Computed values

YMoSi (P4/nmm) by RPBE -> density of states within about 0.2 eV of the Fermi level 0.843 states/eV per atom
CoV2S2Se2 (Cm), +1% biaxial strain in the (001) plane by PET-OMat-S (machine-learned potential) -> energy relative to the unstrained cell 1.567 meV/atom, mean in-plane stress, positive in tension 1.531 GPa
In2AlN3 (Imm2), -3.6% uniaxial strain along [001], other dimensions held by SevenNet-l3i5+D3(BJ) (machine-learned potential) -> energy relative to the unstrained cell 10.80 meV/atom, uniaxial stress, positive in tension -7.099 GPa
demicheleite-(Cl) (BiSCl) by DFT-LDA -> theoretical band gap 1.63 eV [observed: band gap = 1.89 eV (experimental value quoted from Springer Materials)]